At the HSEsol level, ICl (space group P21/c) shows a formation energy per atom of -0.2 eV atom⁻¹. Measurements on it find a formation enthalpy of -8.4 kcal/mol (298 K).
At the SCAN level, CsCeCdSe3 (space group Cmcm) shows a formation energy per atom of -1.5 eV atom⁻¹.
According to vdW-DF-cx, Rb2Cu2TiS4 (space group P42/mcm) has a formation energy per atom of -1.1 eV atom⁻¹.
According to revPBE+D3, copper metaborate CuB2O4 (remark: of the electrons alone, at long wavelengths) has a refractive index of 2.21 and a birefringence Δn of 0.185. Experimentally, CuB2O4 (I-42d) has a refractive index of 1.75 (at 589 nm) and a size of the birefringence of 0.0031 (at 800 nm, 293 K, static birefringence at the 1.55 eV probe energy).
According to DFT-HSE06, Cs5P5Se12 (space group P-4) has a cell length a of 14.302 Å and a c-axis lattice parameter of 7.702 Å. As measured, it has a = 13.968, c = 7.546 Å (292 K, diffraction).
According to revPBE+D3, rhombohedral Bi2Te3 (space group R-3m) has a G_iso of 26.1 GPa, an isotropic Young's modulus of 64.7 GPa, an isotropic Poisson's ratio of 0.240, a C11 of 79.9 GPa, a C12 of 17.9 GPa and a C13 of 30.5 GPa. As measured, it has a shear modulus of 18 GPa (polycrystal, 300 K, resonant ultrasound), a Young's modulus of 32 GPa, a C11 of 68.47 GPa (single crystal, 300 K, sound velocity), a C12 of 21.8 GPa (280 K, ultrasound) and a C13 of 27.04 GPa (single crystal, 300 K).
At the BLYP level, Heusler Ni2ZrAl shows a magnetic moment of 0.0 Bohr magnetons per atom.
At the optB88-vdW level, PbCrO4 (space group P21/c) shows a G_iso of 21.6 GPa, an isotropic Young's modulus of 56.9 GPa, an isotropic Poisson's ratio of 0.315, a C11 of 110 GPa, a C12 of 24.1 GPa and a C13 of 31.7 GPa.
At the r2SCAN+D3 level, spinel ZnGa2O4 (space group Fd-3m) shows an incompressibility of 202 GPa. Measurements on it find a bulk modulus of 233 GPa (spinel).
According to DFT-PBE, rock-salt EuTe has a C33 of 89.3 GPa, a C44 of 15.5 GPa and a C66 of 15.5 GPa. In experiments on it, the C44 is 16.3 GPa (single crystal, 77.6 K, ultrasonic velocities).
At the r2SCAN+rVV10 level, benitoite (BaTiSi3O9) shows a cohesive energy (E_c) of 6.62 eV atom⁻¹.
According to PBE+D3, γ-Sn3N4 has a G_iso of 96.4 GPa, an isotropic Young's modulus of 243 GPa, an isotropic Poisson's ratio of 0.262, a C11 of 254 GPa, a C12 of 128 GPa and a C13 of 128 GPa. As measured, it has a shear modulus of 64 GPa (γ, spinel, nanoindentation).
According to revPBE+D3, ErAu (space group Pm-3m) has a formation energy per atom of -0.9 eV atom⁻¹.
At the vdW-DF2 level, EuCdGeS4 (space group Ama2) shows an average volume per atom of 26 Å³/atom.
According to DFT-r2SCAN, beta-Ag2MoO4 has a cell length a of 9.300 Å. In experiments on it, a = 9.26 Å (spinel).
At the vdW-DF2, Reuss's bound, as under hydrostatic pressure level, PdCrO2 (space group R-3m) shows an incompressibility of 144 GPa.